{"compound": "trigonal ordered Na1.5Li1.5Sb", "space_group": "P3m1, No. 156", "method": "RPBE", "hole conductivity effective mass (directional harmonic mean) [m0]": 0.320}
{"compound": "cubic boron phosphide", "system": "under uniaxial strain of +1.5% in the [111] direction", "measured": "unstrained BP (F-43m): volume = 11.77 Å³/atom (diffraction)", "method": "PBE", "average volume per atom [Å³ per atom]": 11.9}
{"compound": "orthorhombic Al2Ga2CdMgO8", "space_group": "Imm2, No. 44", "system": "under uniaxial strain of -1% in the [100] direction", "method": "CHGNet 0.3.0 (machine-learned potential)", "strain energy [meV atom⁻¹]": 0.454, "uniaxial normal stress (compression negative) [GPa]": -1.397}
{"compound": "Sr3LaTaAl3O12", "space_group": "Amm2", "method": "r2SCAN", "DOS within ~0.4 eV of EF [states/eV per atom]": 0.249}
{"compound": "rhombohedral Si5C3Ge2", "space_group": "R3m, No. 160", "method": "AM05", "average volume per atom [Å³ per atom]": 15.4}
{"compound": "hexagonal ZrCo6SiGe5", "space_group": "P6mm, No. 183", "system": "biaxial ε∥ = +1.5%, (0001) plane", "method": "PBEsol", "a-axis length [Å]": 5.038, "lattice parameter c [Å]": 7.615, "calculated density [g/cc]": 8.293, "mean nearest-neighbour distance [Å]": 2.411, "shortest Ge–neighbor distance in the first coordination shell [Å]": 2.389, "longest Ge–neighbour distance in the first coordination sphere [Å]": 2.625}
{"compound": "orthorhombic silicon dioxide", "space_group": "C2221, No. 20", "system": "under uniaxial strain of +3% in the [001] direction", "measured": "unstrained SiO2 (C2221): volume = 15.08 Å³/atom (diffraction)", "method": "WC", "remark": "doubtful: this method may have relaxed the cell to another structure than the given one", "average volume per atom [Å³ per atom]": 16.1}
{"compound": "tetragonal Zn2Fe6BN", "space_group": "P4/mmm, No. 123", "method": "HSE06", "largest atomic spin magnetic moment [μ_B]": 2.693}
{"compound": "monoclinic NbTaV2O8", "space_group": "C2/m, No. 12", "method": "PBE", "average volume per atom [Å³ per atom]": 11.2}
{"compound": "WMo3S4Se4", "space_group": "Pm", "system": "+2% biaxial strain in the (001) plane, other dimensions held", "method": "GFN1-xTB (tight binding)", "remark": "doubtful: it relaxed to a cell whose proportions differ from the given one's by over 8%", "electron effective mass [m0]": 0.83}
{"compound": "tetragonal Al2GaInP4", "space_group": "P-4m2, No. 115", "method": "AM05", "ΔHf [eV atom⁻¹]": -0.40}
{"compound": "manganese diiodide", "system": "free-standing 2D crystal", "method": "HSE06", "E_vac − E_CBM [eV]": 3.34}
{"compound": "Sr2CaSn3O9", "space_group": "P4/mmm", "system": "at 4.5 GPa", "method": "r2SCAN", "remark": "doubtful", "hole conductivity effective mass (directional harmonic mean) [m0]": 1.048}
{"compound": "monoclinic HfTa5C3Si3", "space_group": "Cm, No. 8", "method": "SCAN", "remark": "doubtful: it includes the strain energy of another functional's geometry", "ΔHf [eV atom⁻¹]": -0.41}
{"compound": "tetragonal VSi5C6", "space_group": "P-4m2, No. 115", "system": "under uniaxial strain of +2.25% in the [001] direction", "method": "PBEsol", "a-axis length [Å]": 3.077, "lattice parameter c [Å]": 13.52, "calculated density [g/cc]": 3.418, "mean nearest-neighbour distance [Å]": 1.900, "shortest C–neighbor distance in the first coordination shell [Å]": 1.892, "longest C–neighbour distance in the first coordination sphere [Å]": 1.949}
{"compound": "monoclinic ordered Mg0.75Zn0.25S", "space_group": "C2/m, No. 12", "system": "biaxial ε∥ = -1.2%, (010) plane", "method": "r2SCAN", "strain energy [meV atom⁻¹]": 2.947, "mean in-plane stress σ∥ (positive = tensile) [GPa]": -2.253}
{"compound": "monoclinic HfSi5N8", "space_group": "Pm, No. 6", "system": "biaxial ε∥ = +2.4%, (001) plane", "method": "PET-MAD-S 1.6+D3(BJ) (machine-learned potential)", "strain energy [meV atom⁻¹]": 14.22, "mean in-plane stress σ∥ (positive = tensile) [GPa]": 8.054}
{"compound": "ThZn2", "space_group": "P6/mmm", "method": "PBEsol", "DOS within ~0.2 eV of EF [states/eV per atom]": 0.998, "isotropic shear modulus μ (Hill approximation) [GPa]": 39.81, "polycrystalline Young's modulus (Hill) [GPa]": 103.4, "elastic tensor component C11 [GPa]": 165.4, "elastic tensor component C12 [GPa]": 51.21, "elastic tensor component C13 [GPa]": 69.56}
{"compound": "hexagonal Pb3BPO3", "space_group": "P63/mmc, No. 194", "method": "SevenNet-0 (machine-learned potential)", "remark": "without LO-TO splitting", "maximum zone-center phonon frequency (no LO-TO splitting) [1/cm]": 1136}
{"compound": "BaTiIr6Si4", "space_group": "P6/mmm", "method": "PET-OMat-S (machine-learned potential)", "ΔHf [eV atom⁻¹]": -0.51}
{"compound": "GaAlN2", "space_group": "Pmn21", "system": "-1.2% uniaxial strain along [100]", "method": "PBE", "longest Al–neighbour distance in the first coordination sphere [Å]": 1.918, "mean ε_trans [%]": 0.279}
{"compound": "orthorhombic TaCu2KSe4", "space_group": "Ama2, No. 40", "system": "biaxial ε∥ = +2%, (010) plane", "measured": "unstrained TaCu2KSe4 (Ama2): volume = 25.52 Å³/atom (diffraction)", "method": "r2SCAN", "average volume per atom [Å³ per atom]": 26.9}
{"compound": "epsilon-iron", "system": "shear strain of +3.38% between the [1-100] and [11-20] directions", "method": "LDA", "DOS within ~0.2 eV of EF [states/eV per atom]": 1.135, "mean Fermi velocity ⟨vF⟩ [10⁵ m/s]": 3.945, "strain energy [meV atom⁻¹]": 7.368, "shearing stress [GPa]": 7.286}
{"compound": "tetragonal nickel", "space_group": "I4/mmm, No. 139", "measured": "Ni (Fm-3m): volume = 10.94 Å³/atom (293 K, diffraction)", "method": "AM05", "average volume per atom [Å³ per atom]": 10.4}